DFT results

When Ga₃Al₃N₄P₂ (space group Cm, No. 8) ((001) biaxial strain, ε = -3.6%) is calculated with PBEsol, the lattice constant a is 11.83 Å, the lattice constant b is 3.243 Å, the lattice constant c is 8.371 Å, the density is 4.379 g/cm³, the mean distance to the nearest neighbour is 1.972 Å and the shortest distance from Al to its first shell of neighbours is 1.877 Å.
As measured, unstrained SrCr2As2 (I4/mmm) has a = 3.918, c = 13.05 Å. We ran PBE on SrCr₂As₂ (space group I4/mmm, No. 139) (+1.2% [001] uniaxial strain) and found that its lattice constant a is 3.909 Å, its lattice constant c is 13.26 Å, its density is 5.597 g/cm³, its mean distance to the nearest neighbour is 2.650 Å, its shortest distance from Cr to its first shell of neighbours is 2.491 Å and its longest distance from Cr to its first shell of neighbours is 2.764 Å.
In the lab, unstrained RuBr3 (P63/mcm) shows a = 6.487, c = 5.859 Å (293 K, diffraction). In the lab, unstrained RuBr3 (hexagonal, P63/mcm) shows a density of 5.3 g/cm³. When ruthenium(III) bromide (space group P6₃/mcm, No. 193) ((0001) biaxial strain, ε = +1.2%) is calculated with r2SCAN+D3(BJ), the lattice constant a is 6.532 Å, the lattice constant c is 5.798 Å, the density is 5.282 g/cm³, the mean distance to the nearest neighbour is 2.498 Å, the shortest distance from Ru to its first shell of neighbours is 2.498 Å and the longest distance from Ru to its first shell of neighbours is 2.498 Å.
We ran PBEsol on Pb₂HfTiO₆ (space group Amm2, No. 38) and found that its lattice constant a is 4.018 Å, its lattice constant b is 7.986 Å, its lattice constant c is 8.247 Å, its density is 9.247 g/cm³, its mean distance to the nearest neighbour is 2.041 Å and its shortest distance from Pb to another atom is 2.453 Å.
In the lab, unstrained MgS (cubic, Fm-3m) shows a density of 2.68 g/cm³ (298 K). We ran PBEsol on wurtzite MgS (space group P63mc) (+0.8% biaxial strain in the (0001) plane) and found that its lattice constant a is 4.058 Å, its lattice constant c is 6.359 Å, its density is 2.064 g/cm³, its mean distance to the nearest neighbour is 2.452 Å, its shortest distance from S to its first shell of neighbours is 2.452 Å and its longest distance from S to its first shell of neighbours is 2.455 Å.
When In₂GaAl₃P₆ (space group Cm, No. 8) (-2% [010] uniaxial strain) is calculated with PBEsol, the lattice constant a is 20.70 Å, the lattice constant b is 3.880 Å, the lattice constant c is 6.909 Å, the density is 3.605 g/cm³, the mean distance to the nearest neighbour is 2.381 Å and the shortest distance from Ga to its first shell of neighbours is 2.334 Å.
When KFeSSe (space group Cc, No. 9) is calculated with PBE (remark: not the ground state), the lattice constant a is 7.173 Å, the lattice constant b is 11.55 Å, the lattice constant c is 5.484 Å, the density is 3.260 g/cm³, the mean distance to the nearest neighbour is 2.510 Å and the β of the conventional cell is 112.6 °.
We ran PBE on AgY2Ge2 (space group P4/mbm) and found that its lattice constant a is 7.158 Å, its lattice constant c is 4.275 Å, its density is 6.533 g/cm³ and its mean distance to the nearest neighbour is 2.761 Å.
When PtNiGe₂ (space group Pmc2₁, No. 26) (+1.2% [010] uniaxial strain) is calculated with PBEsol, the lattice constant a is 3.543 Å, the lattice constant b is 6.045 Å, the lattice constant c is 5.494 Å, the density is 11.26 g/cm³, the mean distance to the nearest neighbour is 2.398 Å and the shortest distance from Ge to its first shell of neighbours is 2.381 Å.
We ran PBEsol on Al2PSb (space group R3m) (+0.8% biaxial strain in the (0001) plane) and found that its lattice constant a is 4.139 Å, its lattice constant c is 20.15 Å, its density is 3.443 g/cm³, its mean distance to the nearest neighbour is 2.456 Å, its shortest distance from P to its first shell of neighbours is 2.373 Å and its longest distance from P to its first shell of neighbours is 2.480 Å.
We ran PBEsol on Be₂Zn₂STe₃ (space group Cm, No. 8) ((001) biaxial strain, ε = +2%) and found that its lattice constant a is 13.37 Å, its lattice constant b is 4.093 Å, its lattice constant c is 6.886 Å, its density is 5.053 g/cm³, its mean distance to the nearest neighbour is 2.349 Å and its shortest distance from Be to its first shell of neighbours is 2.131 Å.
When Mg₃PSb (space group P3m1, No. 156) (at 2 GPa) is calculated with PBEsol, the lattice constant a is 4.307 Å, the lattice constant c is 6.748 Å, the density is 3.456 g/cm³, the mean distance to the nearest neighbour is 2.669 Å, the shortest distance from Sb to its first shell of neighbours is 2.731 Å and the longest distance from Sb to its first shell of neighbours is 3.010 Å.